HgPbS2 in P-4m2, at 0.5 GPa by AM05 → calculated band-gap energy 0.53 eV
Al₃NP₂ in P3m1, no. 156, -1% (0001) biaxial strain by B3PW91 → calculated band-gap energy 1.28 eV
TiZrHfS₆ in P3m1, no. 156 by HSE06+D3(BJ) → calculated band-gap energy 0.93 eV
Ba₃As₂Sb in P6̄2m, no. 189 by DFT (r2SCAN) → calculated band-gap energy 0.45 eV
Pb₃CdSe₃Te in R3m, no. 160 by DD-RSH-CAM → calculated band-gap energy 1.58 eV
MgO₂ in Immm, no. 71 by DFT-LDA → calculated band-gap energy 1.56 eV; vs measured: MgO2 (Pa-3): optical gap 4.41 eV (nanostructure, UV-Vis absorption)
AgSc2AsSe2 in I-4m2, +1% uniaxial strain along [100] by DFT (r2SCAN) → calculated band-gap energy 1.29 eV
Ag₃RbTe₂ in P3̄m1, no. 164, +1.6% (0001) biaxial strain by hybrid DFT (HSE06) → calculated band-gap energy 2.44 eV